Compound, Space group, System, measured, Method, Average volume per atom [Å^3/atom]
NiCl3, R-3c, -, -, vdW-DF2, 21.0
RbSmO2, "R-3m, No. 166", -, volume = 18.23 Å³/atom (diffraction), MACE-MPA-0 (machine-learned potential), 18.7
MnFeCoNi, Pmmm, at 3 GPa, -, MACE-MPA-0 (machine-learned potential), 11.3
SnGeSe2, "Pmmm, No. 47", -, -, r2SCAN meta-GGA, 24.8
AuCo2Sn2, "Pmma, No. 51", -, -, PET-OMat-S (machine-learned potential), 16.8
LiNbO3-type ZnTiO3, -, -, -, HSE06 hybrid DFT, 10.3
Mn4P3, "C2/m, No. 12", -, -, r2SCAN meta-GGA, 13.2
O, "I4/mmm, No. 139", at 6 GPa, -, vdW-DF2, 10.0